First-principles data

ScGaS$_{3}$ (No. 156)
functional: PW91
computed smallest direct gap: 1.275 eV

ordered GeS$_{0.5}$Se$_{0.5}$ (No. 6), under biaxial strain of +3% in the (001) plane, other dimensions fixed
functional: HSE06@PBE
computed smallest direct gap: 1.783 eV
observed: unstrained GeS0.5Se0.5 (alloy, Pnma): smallest direct gap 1.38 eV (polarised absorption and photoreflectance)

ordered MoS$_{1.5}$Te$_{0.5}$ (No. 156)
functional: GW (G₀W₀@PBE)
computed smallest direct gap: 1.244 eV

TlGaSeTe (No. 5)
functional: PBE0@PBE
computed smallest direct gap: 1.613 eV

beta-TeO$_{3}$, under biaxial strain of -4.5% in the (0001) plane, other dimensions fixed
functional: PBE
computed smallest direct gap: 1.675 eV

ordered Cd$_{0.75}$Zn$_{0.25}$Se (No. 156), under biaxial strain of -2.25% in the (0001) plane
functional: PBE
computed smallest direct gap: 0.662 eV

CdHgTe2 (P-4m2), +2% biaxial strain in the (100) plane, other dimensions held
functional: r2SCAN
computed smallest direct gap: 0.181 eV

InI (No. 216)
functional: PBE
computed smallest direct gap: 2.271 eV

Pb$_{2}$SnTiO$_{6}$ (No. 99)
functional: GW (G₀W₀@PBE)
computed smallest direct gap: 3.800 eV

Ag$_{3}$PS$_{4}$ (No. 31), under biaxial strain of +1.2% in the (001) plane
functional: r²SCAN+rVV10
computed smallest direct gap: 1.526 eV
observed: unstrained Ag3PS4 (Pmn21): band gap 2.43 eV (powder, diffuse reflectance)

GeS, two-dimensional (2D) nanosheet
functional: HSE06@PBE
computed smallest direct gap: 2.603 eV

rhombohedral KNbO$_{3}$
functional: HSE06@PBE
computed smallest direct gap: 4.826 eV

WTe$_{2}$, two-dimensional (2D) nanosheet, ε$_{biax}$ = +3% in plane
functional: LDA
computed smallest direct gap: 0.906 eV

BiAsSTe$_{2}$ (No. 160)
functional: HSE06
computed smallest direct gap: 0.286 eV

Cs2LiSbI6 (Fm-3m), +1.5% biaxial strain in the (001) plane
functional: HSE06@PBE
computed smallest direct gap: 2.873 eV

YTaO$_{4}$ (No. 115)
functional: PBE
computed smallest direct gap: 2.888 eV
observed: YTaO4 (C2/c): band gap 5.0 eV (transmittance)

cubic LaAlO$_{3}$ (No. 221)
functional: PBEsol
computed smallest direct gap: 3.500 eV
observed: LaAlO3 (R-3c): band gap 5.6 eV (single crystal, optical measurement)

MgTiO$_{3}$ (No. 99), at a pressure of 10 GPa
functional: GW (G₀W₀@PBE)
computed smallest direct gap: 4.780 eV
observed: MgTiO3 (R-3) at ambient pressure: band gap 3.7 eV (298 K)

CaAl$_{2}$ZrO$_{6}$ (No. 123), same cell size and shape as SrAl$_{2}$ZrO$_{6}$
functional: HSE06@PBE
computed smallest direct gap: 4.365 eV

LiPSe$_{2}$ (No. 12)
functional: LDA
remark: doubtful: the gap is so narrow that the bands may be crossed or inverted
computed smallest direct gap: 0.095 eV

SnSi$_{5}$C$_{6}$ (No. 8), under biaxial strain of +2.4% in the (001) plane, other dimensions fixed
functional: GFN1-xTB (tight binding)
computed smallest direct gap: 1.891 eV

ordered In$_{0.5}$Ga$_{0.5}$S (No. 160)
functional: r²SCAN+D3(BJ)
computed smallest direct gap: 1.478 eV

cubic ZrO$_{2}$
functional: PBE
computed smallest direct gap: 3.784 eV
observed: ZrO2 (monoclinic, P21/c): smallest direct gap 5.3 eV (electron energy loss spectroscopy)

MgHgS2 (R3m)
functional: LDA
computed smallest direct gap: 0.726 eV

cubic perovskite PbSnO$_{3}$
functional: HSE06@PBE
computed smallest direct gap: 4.148 eV
observed: PbSnO3 (Fd-3m): band gap 2.8 eV (powder, UV-vis diffuse reflectance)

ordered GaSe$_{0.5}$S$_{0.5}$, two-dimensional (2D) nanosheet
functional: HSE06@PBE
computed smallest direct gap: 3.360 eV

BiSbTe$_{3}$ (No. 160)
functional: HSE06
computed smallest direct gap: 0.324 eV

Ca$_{2}$ZrTiO$_{6}$ (No. 123)
functional: r2SCAN
computed smallest direct gap: 2.498 eV

BaCaTi$_{2}$O$_{6}$ (No. 225)
functional: B3LYP
computed smallest direct gap: 3.641 eV

SrAl$_{2}$ZrO$_{6}$ (No. 123)
functional: HSE06@PBE
computed smallest direct gap: 4.274 eV

InSbSe$_{2}$Te (No. 160), under biaxial strain of +2% in the (0001) plane, other dimensions fixed
functional: GW (G₀W₀@PBE)
computed smallest direct gap: 0.631 eV

hexagonal CrSi$_{2}$, at a pressure of 1.5 GPa
functional: PBEsol
computed smallest direct gap: 0.534 eV
observed: CrSi2 (P6222) at ambient pressure: smallest direct gap 0.67 eV (optical absorption)